Computed values

When ordered W0.5Mo0.5O3 [P4cc] (uniaxial strain ε = +0.75% along [001]) is calculated with DFT (PBEsol), the unit-cell edge length a is 5.206 angstrom, the c lattice constant is 7.992 angstrom, the crystallographic density Dx is 5.761 g/cm³, the average nearest-neighbour interatomic distance is 1.816 angstrom, the shortest W–neighbor distance in the first coordination shell is 1.764 angstrom and the maximum distance from W to its first-shell neighbors is 1.901 angstrom.
We ran DFT (PBE) on Rh3Fe9B4 [Pm] and found that its unit-cell edge length a is 4.467 angstrom, its b is 6.863 angstrom, its c lattice constant is 5.454 angstrom and its angle between the a and c axes of the conventional cell is 90.10 degrees.
We ran DFT (PBEsol) on BaSe3 [P-421m] and found that its unit-cell edge length a is 7.221 angstrom, its c lattice constant is 4.134 angstrom, its crystallographic density Dx is 5.766 g/cm³, its average nearest-neighbour interatomic distance is 2.630 angstrom, its shortest Ba–neighbor distance in the first coordination shell is 3.319 angstrom and its maximum distance from Ba to its first-shell neighbors is 4.134 angstrom. Experiment gives it a = 7.287, c = 4.252 Å (single crystal, single-crystal X-ray diffraction) and a density of 5.52 g/cm³ (BaS3 type, X-ray powder diffraction).
When cubic strontium titanium trioxide [Pm-3m] (uniaxial strain ε = +3% along [111]) is calculated with DFT (PBE), the unit-cell edge length a is 3.964 angstrom, the crystallographic density Dx is 4.898 g/cm³, the average nearest-neighbour interatomic distance is 2.139 angstrom, the shortest O–neighbor distance in the first coordination shell is 1.982 angstrom, the maximum distance from O to its first-shell neighbors is 1.982 angstrom and the mean ε_trans is -0.673 %. When unstrained SrTiO3 (cubic perovskite, Pm-3m) is measured, the density is 5.116 g/cm³ (X-ray density). When unstrained SrTiO3 (cubic, Pm-3m) is measured, a = 3.9 Å.
We ran DFT (PBEsol) on HfSiC2 [P3m1] (uniaxial strain ε = +2% along [0001]) and found that its unit-cell edge length a is 3.333 angstrom, its c lattice constant is 5.424 angstrom, its crystallographic density Dx is 7.340 g/cm³, its average nearest-neighbour interatomic distance is 1.952 angstrom, its shortest Hf–neighbor distance in the first coordination shell is 2.078 angstrom and its maximum distance from Hf to its first-shell neighbors is 2.242 angstrom.
When CuAu-ordered Al0.5In0.5As (ε_biax = +2.4% in the (001) plane) is calculated with DFT (PBEsol), the unit-cell edge length a is 4.258 angstrom, the c lattice constant is 5.715 angstrom, the crystallographic density Dx is 4.674 g/cm³, the average nearest-neighbour interatomic distance is 2.532 angstrom, the shortest As–neighbor distance in the first coordination shell is 2.497 angstrom and the maximum distance from As to its first-shell neighbors is 2.635 angstrom.
When Pt3AlAgO8 [R3m] (ε_biax = +1% in the (0001) plane) is calculated with DFT (PBEsol), the unit-cell edge length a is 6.167 angstrom, the c lattice constant is 14.00 angstrom, the crystallographic density Dx is 9.164 g/cm³, the average nearest-neighbour interatomic distance is 2.005 angstrom, the shortest Al–neighbor distance in the first coordination shell is 1.956 angstrom and the maximum distance from Al to its first-shell neighbors is 2.162 angstrom.
We ran PBE+U on Ti2Mn2FeO8 [Cmce] and found that its unit-cell edge length a is 6.162 angstrom, its b is 12.01 angstrom and its c lattice constant is 8.403 angstrom.
We ran DFT (LDA) on ordered Sn0.25Si0.25Ge0.5 [Cm] (uniaxial strain ε = -1% along [100]) and found that its unit-cell edge length a is 20.94 angstrom, its b is 4.084 angstrom, its c lattice constant is 7.086 angstrom, its crystallographic density Dx is 5.081 g/cm³, its average nearest-neighbour interatomic distance is 2.437 angstrom and its shortest Sn–neighbor distance in the first coordination shell is 2.566 angstrom.
We ran DFT (PBE) on SrKCO3F [P-6m2] (ε_biax = -1% in the (0001) plane) and found that its unit-cell edge length a is 5.274 angstrom, its c lattice constant is 4.785 angstrom, its crystallographic density Dx is 2.964 g/cm³, its average nearest-neighbour interatomic distance is 1.850 angstrom, its shortest Sr–neighbor distance in the first coordination shell is 2.392 angstrom and its maximum distance from Sr to its first-shell neighbors is 2.646 angstrom. When unstrained SrKCO3F (P-6m2) is measured, a = 5.26, c = 4.696 Å (293 K, diffraction).
We ran DFT (PBE) on pilsenite (Bi4Te3) [R-3m] (+1.5% biaxial strain in the (0001) plane) and found that its unit-cell edge length a is 4.577 angstrom, its c lattice constant is 42.14 angstrom, its crystallographic density Dx is 7.942 g/cm³, its average nearest-neighbour interatomic distance is 3.145 angstrom, its shortest Te–neighbor distance in the first coordination shell is 3.125 angstrom and its maximum distance from Te to its first-shell neighbors is 3.304 angstrom. Experimentally, unstrained Bi4Te3 (R-3m) has a = 4.444 Å (powder XRD). Experimentally, unstrained Bi4Te3 (pilsenite, R-3m) has a density of 8.45 g/cm³.
We ran PBE+D3(BJ) on PbSiAs2 [R3m] (+0.75% biaxial strain in the (0001) plane) and found that its unit-cell edge length a is 3.907 angstrom, its c lattice constant is 25.99 angstrom, its crystallographic density Dx is 5.585 g/cm³, its average nearest-neighbour interatomic distance is 2.462 angstrom, its shortest As–neighbor distance in the first coordination shell is 2.316 angstrom and its maximum distance from As to its first-shell neighbors is 2.477 angstrom.
We ran DFT (r2SCAN) on Zn2SrSb2 [P-3m1] and found that its unit-cell edge length a is 4.513 angstrom, its c lattice constant is 7.743 angstrom, its crystallographic density Dx is 5.617 g/cm³ and its average nearest-neighbour interatomic distance is 2.837 angstrom. In the lab, it shows a = 4.5, c = 7.716 Å (diffraction).
When Al3B5As8 [P3m1] is calculated with r²SCAN+D3(BJ), the unit-cell edge length a is 3.421 angstrom, the c lattice constant is 26.37 angstrom, the crystallographic density Dx is 4.561 g/cm³ and the average nearest-neighbour interatomic distance is 2.125 angstrom.
We ran DFT (PBE) on CoFe6 [C2/m] (ε_biax = +0.8% in the (001) plane) and found that its unit-cell edge length a is 16.46 angstrom, its b is 4.052 angstrom, its c lattice constant is 2.453 angstrom, its crystallographic density Dx is 8.042 g/cm³, its average nearest-neighbour interatomic distance is 2.453 angstrom and its shortest Fe–neighbor distance in the first coordination shell is 2.453 angstrom.
When SnSi2C3 [P3m1] (ε_biax = -2% in the (0001) plane) is calculated with DFT (PBE), the unit-cell edge length a is 3.191 angstrom, the c lattice constant is 8.363 angstrom, the crystallographic density Dx is 4.748 g/cm³, the average nearest-neighbour interatomic distance is 1.824 angstrom, the shortest Si–neighbor distance in the first coordination shell is 1.832 angstrom and the maximum distance from Si to its first-shell neighbors is 1.958 angstrom.
We ran DFT (PBEsol) on Fe2Mn3AgO8 [R3m] (at 3 GPa) and found that its unit-cell edge length a is 5.748 angstrom, its c lattice constant is 15.05 angstrom, its crystallographic density Dx is 5.928 g/cm³, its average nearest-neighbour interatomic distance is 1.929 angstrom and its average Ag-site bond length (4 nearest neighbors) is 2.102 angstrom.
When V4Co4N [Imm2] (-1% uniaxial strain along [010]) is calculated with DFT (PBEsol), the unit-cell edge length a is 5.723 angstrom, the b is 6.242 angstrom, the c lattice constant is 5.413 angstrom, the crystallographic density Dx is 7.789 g/cm³, the average nearest-neighbour interatomic distance is 2.008 angstrom and the shortest N–neighbor distance in the first coordination shell is 1.836 angstrom.
When NbS2Cl2 [C2/m] is calculated with r²SCAN+D3(BJ), the unit-cell edge length a is 6.246 angstrom, the b is 11.09 angstrom, the c lattice constant is 6.634 angstrom, the crystallographic density Dx is 3.526 g/cm³, the average nearest-neighbour interatomic distance is 2.322 angstrom and the angle between the a and c axes of the conventional cell is 110.9 degrees. When it is measured, a = 6.278, b = 11.091, c = 6.693 Å (crystal structure determination, on the paper's own axes) and the density is 3.45 g/cm³ (monoclinic, X-ray density).
We ran DFT (PBEsol) on ordered In0.5Al1.5O3 [R3] and found that its unit-cell edge length a is 4.965 angstrom, its c lattice constant is 13.32 angstrom, its crystallographic density Dx is 5.111 g/cm³, its average nearest-neighbour interatomic distance is 1.898 angstrom, its shortest In–neighbor distance in the first coordination shell is 2.066 angstrom and its maximum distance from In to its first-shell neighbors is 2.282 angstrom.
We ran DFT (PBEsol) on FeScBi2O6 [R3] and found that its unit-cell edge length a is 5.644 angstrom, its c lattice constant is 14.07 angstrom, its crystallographic density Dx is 7.891 g/cm³, its average nearest-neighbour interatomic distance is 2.060 angstrom, its shortest Sc–neighbor distance in the first coordination shell is 2.039 angstrom and its maximum distance from Sc to its first-shell neighbors is 2.181 angstrom.
We ran DFT (PBE) on AlCuTi2 [Pmmm] and found that its unit-cell edge length a is 2.909 angstrom, its b is 3.914 angstrom, its c lattice constant is 5.367 angstrom, its crystallographic density Dx is 5.061 g/cm³, its average nearest-neighbour interatomic distance is 2.658 angstrom and its shortest Ti–neighbor distance in the first coordination shell is 2.633 angstrom.
When phenacite-type trigermanium tetranitride (ε_biax = +2% in the (0001) plane) is calculated with DFT (PBE), the unit-cell edge length a is 8.292 angstrom, the c lattice constant is 3.090 angstrom, the crystallographic density Dx is 4.944 g/cm³, the average nearest-neighbour interatomic distance is 1.867 angstrom, the shortest N–neighbor distance in the first coordination shell is 1.865 angstrom and the maximum distance from N to its first-shell neighbors is 1.891 angstrom. In the lab, unstrained Ge3N4 (phase not stated) shows a density of 5.24 g/cm³ (298 K). In the lab, unstrained Ge3N4 (β, P63/m) shows a = 8.032, c = 3.078 Å.
When CoAuCu2Sn4 [P3m1] is calculated with DFT (PBE), the unit-cell edge length a is 4.131 angstrom, the c lattice constant is 10.64 angstrom, the crystallographic density Dx is 9.063 g/cm³, the average nearest-neighbour interatomic distance is 2.630 angstrom, the shortest Co–neighbor distance in the first coordination shell is 2.525 angstrom and the maximum distance from Co to its first-shell neighbors is 2.704 angstrom.